DFT results

Ti$_{2}$CaSrO$_{6}$ [P4/mmm, #123]; PBE; electron effective mass m*: 0.57 m0
ZnSc2O4 [Fd-3m], +2% biaxial strain in the (001) plane; r2SCAN+D3(BJ); calculated direct gap E$_{g}$,dir: 3.612 eV
PtZrSi [F-43m, #216]; PBE0; calculated bandgap: 2.6 eV
Rb3MnF7 [P4/mbm]; PBE+U; volume per atom: 18 A^3/atom; vs expt.: volume = 17.35 Å³/atom (diffraction)